Calculated properties

FeSc2AlO6 (space group R3) was studied in DFT-HSE06 (remark: the magnetic order is undecided), where its net magnetization equals 0.50 μB/atom. As measured, PtTe (P63/mmc) has a volume of 19.93 Å³/atom (diffraction). Within DFT-PBEsol, PtTe (space group P63/mmc) (compare: structure) is found to have a GGA-PBEsol atomic volume of 21.40 Å^3/atom and an E$_{f}$ (PBEsol) of -0.207 eV atom⁻¹.